In the lab, CsUAgSe3 (Cmcm) shows a = 4.219 Å (single crystal, 153 K, single-crystal X-ray diffraction, on the paper's own axes). We ran PBEsol on CsUAgSe3 (Cmcm) and found that its unit-cell parameter a is 4.169 Å, its b lattice parameter is 15.69 Å and its length of lattice vector c is 10.67 Å.